First-principles data

## HfTi2Li3 (space group P4/mmm)
HSE06 results
net moment: 0.42 μB/atom

## trigonal VSnTaS₆ (space group No. 156)
HSE06 results
net moment: 0.12 μB/atom

## CoSnCl2F4 (space group P-1)
PBEsol results
net moment: 0.38 μB/atom

## hexagonal CeCuGe (space group No. 194), -1.6% biaxial strain in the (0001) plane
AM05 results
net moment: 0.32 μB/atom
experimental value: unstrained CeCuGe (P63/mmc): saturation moment per atom 0.4 μB (powder, 4.2 K, magnetization to 35 T extrapolated to zero field)

## tetragonal Co₂CrS₄ (space group No. 111)
BEEF-vdW results
remark: doubtful: it relaxed to a cell whose proportions differ from the given one's by over 8%
net moment: 0.28 μB/atom

## tetragonal CaAuMnSi₂ (space group No. 119)
r2SCAN+rVV10 results
net moment: 0.79 μB/atom

## PdNi2Ga (space group P4/mmm), -1.6% biaxial strain in the (110) plane
HSEsol results
net moment: 0.28 μB/atom

## tetragonal PdCo₈ (space group No. 139), +1% biaxial strain in the (001) plane
HSE06 results
remark: doubtful: it relaxed to a cell whose proportions differ from the given one's by over 8%
net moment: 1.83 μB/atom